Calculated properties

Q: What does GGA-PBEsol give for tetragonal Ba2 O6 Sn1 Zr1 in P4/mmm (+1% biaxial strain in (001), no Poisson relaxation)?
A: The energy relative to the unstrained cell is 3.018 meV/atom and the mean in-plane stress, positive in tension is 3.596 GPa.

Q: What does PET-OMat-S (machine-learned potential) give for tetragonal F4 K2 Ni1 in I4/mmm ((001) biaxial strain, ε = -1.2%)?
A: The energy relative to the unstrained cell is 1.454 meV/atom and the mean in-plane stress, positive in tension is -1.280 GPa.

Task: estimate the PET-OMat-S (machine-learned potential) result for rhombohedral C1 Hf1 N1 Si1 in R3m (remark: doubtful: the cell is unstable against strain in DFT).
Answer: elastic constant C11 -5332 GPa, elastic constant C12 5824 GPa, elastic constant C13 102.9 GPa, elastic constant C33 434.4 GPa and elastic constant C44 -4549 GPa

Q: What does PET-OMAD-S (machine-learned potential) give for trigonal Al2 In2 P1 Sb3 in P3m1?
A: The formation energy is -0.12 eV/atom.

Task: estimate the PBE+D3(BJ) result for orthorhombic I1 Sb1 Se1 in Pnma ((100) biaxial strain, ε = +2.4%).
Answer: volume 31.6 Å³/atom
In experiments on unstrained I1 Sb1 Se1 (Pnma), the volume is 31.15 Å³/atom (diffraction).

Q: What does SevenNet-0 (machine-learned potential) give for trigonal Hf1 O8 Si3 in P3m1?
A: The volume is 20.1 Å³/atom.

Task: estimate the GGA-PBE result for ZrTaNbN3 in Amm2 (-1.5% uniaxial strain along [100]).
Answer: density of states within about 0.4 eV of the Fermi level 0.322 states/eV per atom

Q: What does PET-OMat-S (machine-learned potential) give for monoclinic Al1 Co8 Ir1 Ta2 in Cm?
A: The lowest optical phonon at the zone centre (negative if imaginary) is 87.96 cm⁻¹.

Task: estimate the Tersoff (force field) result for Ge5Si3 in P3m1.
Answer: volume 21.6 Å³/atom

Task: estimate the MACE-MPA-0 (machine-learned potential) result for cubic Mo2 Nb1 Ni1 in Fm-3m (with the lattice vectors of TiNbMo2).
Answer: bulk modulus 102 GPa

Q: What does GGA-PBEsol give for cubic Ca3 O4 V1 in Pm-3m (remark: doubtful)?
A: The mean electron effective mass is 1.59 m_e.

Q: What does GGA-PBEsol give for trigonal Bi1 La1 Lu2 O6 in P-3m1?
A: The calculated smallest direct gap is 1.787 eV.

Q: What does Stillinger-Weber (force field) give for tetragonal Cd2 S1 Se1 in P-4m2 ((001) biaxial strain, ε = +1.5%)?
A: The energy relative to the unstrained cell is 3.763 meV/atom and the mean in-plane stress, positive in tension is 1.500 GPa.

Q: What does r2SCAN+rVV10 give for Ti2TaMoSi4 in Pmm2 (remark: doubtful: it includes the strain energy of another functional's geometry)?
A: The formation energy is -0.37 eV/atom.

Q: What does GGA-PBEsol give for monoclinic Mn2 O1 S1 in P2_1/m ((100) biaxial strain, ε = -0.8%)?
A: The volume is 13.1 Å³/atom.

Task: estimate the SevenNet-l3i5+D3(BJ) (machine-learned potential) result for trigonal Ag1 Cl6 Cs2 Ga1 in P-3m1 (+1.6% uniaxial deformation along [0001]).
Answer: volume 29.4 Å³/atom